First-principles data

intermetallic PtNi (space group R-3m), on the lattice of CuNi by HISS => mean density of states in a window of roughly ±0.2 eV centred on EF 0.191 states/eV per atom, spin polarization ratio near the Fermi energy 21.82 %, maximum local spin moment 1.165 μB [observed: unstrained Ni0.5Pt0.5 (alloy, Fm-3m): ordered moment = 0.28 μB (for Ni, magnetic diffuse neutron scattering)]
PtIn2 (space group Fm-3m), +2.25% uniaxial strain along [110], other dimensions held by WC+SOC => mean density of states in a window of roughly ±0.2 eV centred on EF 0.399 states/eV per atom, avg. Fermi velocity vF 10.61 10⁵ m/s
Mn5Sn (space group Cmmm) by DFT (PBEsol) => mean density of states in a window of roughly ±0.2 eV centred on EF 0.989 states/eV per atom, spin polarization ratio near the Fermi energy -0.80 %, modulus of rigidity (Hill average) 105.7 GPa, VRH Young's modulus 269.2 GPa, maximum local spin moment 2.914 μB, Poisson's ratio (Voigt–Reuss–Hill average) 0.273
intermetallic Mg2AuNi (space group P4/mmm) by DFT-LDA => mean density of states in a window of roughly ±0.2 eV centred on EF 0.437 states/eV per atom, avg. Fermi velocity vF 7.252 10⁵ m/s
CaLa (space group P4/nmm) by DFT (PBEsol) => mean density of states in a window of roughly ±0.2 eV centred on EF 1.260 states/eV per atom, polarization-averaged intraband plasma energy 3.466 eV, intraband plasma energy for polarisation parallel to the basal plane 3.846 eV, ħω_p,c 2.542 eV, orientationally averaged ρλ figure of merit 15.19 10⁻¹⁶ Ω m², bulk resistivity × MFP, basal plane 12.54 10⁻¹⁶ Ω m²
silver copper indium sulfide AgCu2InS4 (space group I-42m), on the lattice of AgCu2GaS4 by BEEF-vdW => mean density of states in a window of roughly ±0.2 eV centred on EF 0.688 states/eV per atom
lead tantalum oxide PbTaO3 (space group Pm-3m) by DFT (r2SCAN) => mean density of states in a window of roughly ±0.2 eV centred on EF 0.425 states/eV per atom
CaLa2Cu (space group P4mm) by HISS => mean density of states in a window of roughly ±0.2 eV centred on EF 0.926 states/eV per atom, avg. Fermi velocity vF 2.882 10⁵ m/s